{"formula": "S2 Sr1", "sg": "I4/mcm", "xc": "r2SCAN meta-GGA", "volume [Å³/atom]": 24}
{"formula": "BaCaAuP", "sg": "F-43m", "xc": "WC", "volume [Å³/atom]": 26}
{"formula": "SrCaAgP", "sg": "F-43m", "xc": "MACE-MPA-0 (machine-learned potential)", "volume [Å³/atom]": 26}
{"formula": "beta-Si3N4", "sg": "P63/m", "case": "+2% uniaxial strain along [0001]", "xc": "DFT (PBEsol)", "volume [Å³/atom]": 11, "experimental value": "unstrained Si3N4 (P63/m): volume 10.39 Å³/atom (150 K, diffraction)"}
{"formula": "Cs1 I4 In2 Tl1", "sg": "P2/m", "case": "uniaxial strain ∥ [010]: +1%", "xc": "r2SCAN meta-GGA", "volume [Å³/atom]": 47}
{"formula": "Ag1 Pd3 Zr2", "sg": "P4mm", "xc": "HSE06 hybrid DFT", "volume [Å³/atom]": 18}
{"formula": "Br1 Cl2 O1 Ta1", "sg": "C2/m", "xc": "vdW-DF-C09", "volume [Å³/atom]": 23}
{"formula": "Mo3 Ta1 Ti2", "sg": "Cmmm", "case": "uniaxial strain ∥ [100]: -1%", "xc": "PET-OMAD-S (machine-learned potential)", "volume [Å³/atom]": 16}
{"formula": "Cr4 Mg1", "sg": "P-1", "xc": "DFT (PBEsol)", "volume [Å³/atom]": 12}
{"formula": "K2NbSbO6", "sg": "Fm-3m", "xc": "vdW-DF3-opt1", "volume [Å³/atom]": 13}
{"formula": "In2 Mg1 Te4", "sg": "I4/m", "xc": "mBEEF", "volume [Å³/atom]": 37}
{"formula": "Ca1 Pd1 Zn1", "sg": "Imma", "xc": "DFT (PBEsol)", "volume [Å³/atom]": 18}